1. trigonal O2Zr15 in P-3: r²SCAN density ρ 6.52 g/cm³, cohesive energy (E_coh) 6.03 eV/atom, Fermi-level density of states 1.026 per eV per atom
2. rhombohedral LuNb3O6 in R-3: r²SCAN cell volume per atom 14 A^3/atom
3. tetragonal Fe2O5P in I41md: r²SCAN+U E_f -2.1 eV/atom
4. triclinic F7HgSn in P1: optB86b-vdW density ρ 5.50 g/cm³
5. tetragonal BaO2Zn in I-42d: r²SCAN density ρ 6.18 g/cm³, formation energy with respect to competing phases 91 meV/atom
6. trigonal SeTeV in P3m1, double counting: fixed, kelvin: 600: PBEsol+DMFT at 600 K with a fixed double counting, paramagnetic paramagnetic DMFT band gap 0.0 eV, mass enhancement m*/m from DFT+DMFT 2.1, γ per formula unit (DMFT) 22.8 mJ/(mol K²), largest dynamically screened local magnetic moment along a single axis in the paramagnetic phase (DMFT) 1.1 μ_B, largest unscreened (instantaneous) local moment along one axis within DMFT 2.11 μ_B
7. rhombohedral HfI6Li2 in R3: HSE06 computed minimum vertical gap between the valence and conduction bands 3.06 eV
8. triclinic AlInP2 in P1: r²SCANh magnetic moment 0.0 μB per atom
9. monoclinic KLiO7S2 in C2: HSE06 cell volume per atom 16 A^3/atom
10. monoclinic BaP2S4Si3 in C2/c: r²SCAN+rVV10 cell volume per atom 23 A^3/atom
11. tetragonal LiO3P in P4122: r²SCAN cell volume per atom 13 A^3/atom [measured: LiO3P (P21/c): volume 11.91 Å³/atom (diffraction)]
12. monoclinic ClP8 in C2/m: r²SCAN+rVV10 cell volume per atom 21 A^3/atom
13. hexagonal BeCZr in P63/mmc: r²SCAN E_f -0.6 eV/atom
14. trigonal Cu3H6Ir in P-31c: HSE06 computed band gap 0.6 eV
15. hexagonal CHf5Si3 in P63/mcm: r²SCAN E_f -0.9 eV/atom
16. tetragonal CuN3 in I41/amd: HSE06 computed band gap 2.4 eV [measured: CuN3 (I41/a): band gap 4.17 eV]
17. tetragonal Cl6HgPdRb2 in I4/mmm: HSEsol computed minimum vertical gap between the valence and conduction bands 2.73 eV, density ρ 4.02 g/cm³, formation energy with respect to competing phases 34 meV/atom
18. orthorhombic CdF5Fe in Immm: r²SCAN+U maximum local moment m_max 4.06 μ_B, μ0M 0.00 T, E(lowest non-FM order) − E(FM) -63 meV per magnetic atom
19. Fe7Ge in Im-3m, double counting: fixed, kelvin: 1200: PBEsol+DMFT at 1200 K with a fixed double counting, paramagnetic paramagnetic DMFT band gap 0.0 eV, largest dynamically screened local magnetic moment along a single axis in the paramagnetic phase (DMFT) 2.2 μ_B, largest unscreened (instantaneous) local moment along one axis within DMFT 2.55 μ_B
20. 3R-MoSSe in R3m: r²SCAN+D4 cell volume per atom 19 A^3/atom
21. monoclinic CoFe3LiSi5 in Cm: r²SCAN magnetic moment 0.0 μB per atom
22. cubic H6Li2Ni in Fm-3m: HSE06 computed band gap 3.3 eV
23. triclinic AlCsSTe in P-1: HSEsol computed band gap 3.4 eV
24. AgSbCl in P-3m1, compare: mixture: PBE DFT-PBE atomic volume 30.80 A^3/atom, ΔEf (PBE) -0.322 eV/atom
25. rhombohedral Be2FeLiO4 in R-3m: r²SCAN+U E_f -2.4 eV/atom
26. orthorhombic As2Cs2Pd in Cmcm, no spin: r²SCAN+rVV10 cell volume per atom 33 A^3/atom
27. CuNiTe2O8 in P21/c: HSE06 computed band gap 2.7 eV
28. orthorhombic Cl3CrTl in Cmcm: PBE magnetic moment 0.0 μB per atom
29. tetragonal BMn2 in I4/mcm, no spin: PBE cell volume per atom 9 A^3/atom [measured: BMn2 (I4/mcm): volume 9.29 Å³/atom (diffraction)]
30. orthorhombic F2MoNaO in Imma: r²SCAN maximum local moment m_max 1.47 μ_B, μ0M 0.00 T, E(lowest non-FM order) − E(FM) -205 meV per magnetic atom
31. orthorhombic O6PdPt2Rh in Cmmm: r²SCAN maximum local moment m_max 0.68 μ_B, μ0M 0.00 T, E(lowest non-FM order) − E(FM) -14 meV per magnetic atom
32. TlBi3O4Br2 in P4/mmm: r²SCAN+rVV10 computed band gap 1.5 eV